Computed values

BeB2 [P6/mmm] was studied in DFT (PBE), where its volume equals 7.1 Å³/atom.
cesium hexafluoronickelate(IV) [Fm-3m] was studied in r²SCAN+U, where its volume equals 19.5 Å³/atom.
strontium thiocyanate [C2/c] was studied in r2SCAN meta-GGA, where its volume equals 19.2 Å³/atom. Measurements on it find a volume of 19.12 Å³/atom (diffraction).
Within HSE06 hybrid DFT, Na2CuN [C2/c] is found to have a volume of 15.2 Å³/atom.
Within DFT (PBE), NaCs2Sb [Cmcm] is found to have a volume of 49.5 Å³/atom.
cubic ZrO2 [Fm-3m] was studied in r²SCAN+rVV10, where its volume equals 10.9 Å³/atom. Measurements on it find a volume of 10.99 Å³/atom (diffraction).
Within r2SCAN meta-GGA, CuK4O4 [P-1] is found to have a volume of 17.7 Å³/atom.
Within r2SCAN meta-GGA, Ga3O6B [P6_3/m] is found to have a volume of 10.1 Å³/atom.
Within r2SCAN meta-GGA, cadmium zirconate [Pnma] is found to have a volume of 12.6 Å³/atom.
Within r2SCAN meta-GGA, BaB2O3F2 [P321] is found to have a volume of 10.8 Å³/atom.
Within DFT (PBE), ordered CuTe0.5S1.5 [Cc] is found to have a volume of 20.7 Å³/atom.
rorisite (CaClF) [P4/nmm] was studied in r2SCAN meta-GGA, where its volume equals 17.1 Å³/atom. Measurements on it find a volume of 17.23 Å³/atom (diffraction).